Simulation summary

* Hf₂AgZn₂ (P4/mbm): r²SCAN volume 17.7 Å³ per atom
* C₅H₁₈N₂O₂₁Se₆V₃ (P1): r²SCAN+U+rVV10 volume 10.6 Å³ per atom; vs experiment: volume = 10.77 Å³/atom (100 K, diffraction)
* La3Pt2Al4 (C2/m): r²SCAN volume 23.7 Å³ per atom
* KGaI₄ (P2₁/c): r²SCAN+rVV10 volume 41.8 Å³ per atom; vs experiment: volume = 43.47 Å³/atom (diffraction)